Computed values

At the LDA level, spinel CoCr2O4 (Fd-3m) (remark: doubtful: the gap is so narrow that the bands may be crossed or inverted) shows a calculated band gap of 0.06 eV. Experimentally, it has a band gap of 2.5 eV (single crystal, 10 K, optical conductivity onset from reflectivity).